[MACE-MPA-0 (machine-learned potential)] scandium indium oxide ScInO3 (space group R3c): arithmetic mean of the Voigt and Reuss shear moduli = 71.39 GPa, VRH Young's modulus = 186.7 GPa, highest phonon frequency at q = 0 for the cell used in the calculation = 605.9 1/cm, ΔH_mix relative to In2O3 (R-3c) and Sc2O3 (R-3c) = 16.13 meV/atom, νH = 0.308, longitudinal sound velocity vl (polycrystalline) = 6.857 km s⁻¹
[DFT-PBE] rhombohedral aluminum carbide(10-11), d_slab = 14.4 Å: E_vac − E_CBM = 2.90 eV
[MACE-MPA-0 (machine-learned potential)] BaSeO3 (space group P21/m): formation energy per atom = -2.06 eV per atom; vs observed: formation enthalpy = -1041 kJ/mol
[DFT-PBEsol] rocksalt sodium fluoride(001) (space group Fm-3m), d_slab = 6.9 Å: surface energy γ = 0.29 J m⁻²
[SevenNet-l3i5 (machine-learned potential)] intermetallic LaPt5 (space group P6/mmm): formation energy per atom = -0.78 eV per atom
[DFT (LDA)] GaAl4As5 (space group R3m), (11-20) surface, 4.1 Å film: ionisation energy = 5.63 eV
[DFT (r2SCAN)] rhenium cobalt boride ReCoB (space group Pnma), (100) surface plane, d_slab = 8.3 Å: DOS near EF (about ±0.2 eV) = 0.780 states/eV per atom
[WC] intermetallic Al2Rh (space group P4/mmm), neutral missing Rh atom (v(Rh)), cell size N_atoms = 24: DOS near EF (about ±0.4 eV) = 0.398 states/eV per atom
[HSE06@PBE] indium gallium aluminum nitride In2GaAlN4 (space group P3m1), neutral antisite In on the Ga sublattice (In(Ga)), cell size N_atoms = 32: theoretical widest DOS gap near the Fermi level EF = 1.435 eV, theoretical highest occupied to lowest unoccupied eigenvalue gap = 1.435 eV
[DFT-PBEsol] SiO2 (silica) (space group Cc), (010) surface plane, d_slab = 8.8 Å (remark: doubtful: it includes the strain energy of another functional's geometry): surface energy γ = 1.73 J m⁻²; vs observed: SiO2 (amorphous): mean surface energy = 0.259 J/m² (296 K, heat of solution)
[HSEsol] GaAlAs2 (space group P3m1): theoretical widest DOS gap near the Fermi level EF = 1.624 eV, theoretical highest occupied to lowest unoccupied eigenvalue gap = 1.624 eV
[DFT (LDA)] silver lead oxide Ag5Pb2O6 (space group P-31m), Sb substitutional on Pb (Sb(Pb)), 1 out of 4: DOS near EF (about ±0.4 eV) = 0.092 states/eV per atom
[PBE+D3(BJ)] In2Ga2Se3Te (space group P3m1), neutral missing Te atom (v(Te)), 32-atom supercell, -3% in-plane biaxial strain, (0001)-oriented in the ordered crystal's frame: mean outward displacement of first-shell atoms from the defect site = -0.351 angstrom, maximum host-atom displacement = 0.365 angstrom
[PET-OMat-S (machine-learned potential)] intermetallic NbW2(010) (space group Cmmm), d_slab = 9.1 Å: surface energy γ = 2.84 J m⁻²
[MACE-MPA-0 (machine-learned potential)] Ga3PAsSb (space group P3m1): C44 = 27.57 GPa, νH = 0.281, HV (empirical estimate) = 4.499 GPa, longitudinal sound velocity vl (polycrystalline) = 4.468 km s⁻¹, aggregate shear-wave velocity VS = 2.466 km s⁻¹, elastic Debye temperature θD = 281.0 K
[SevenNet-0 (machine-learned potential)] ScIn2GaO6 (space group R3): volume = 12.1 A^3/atom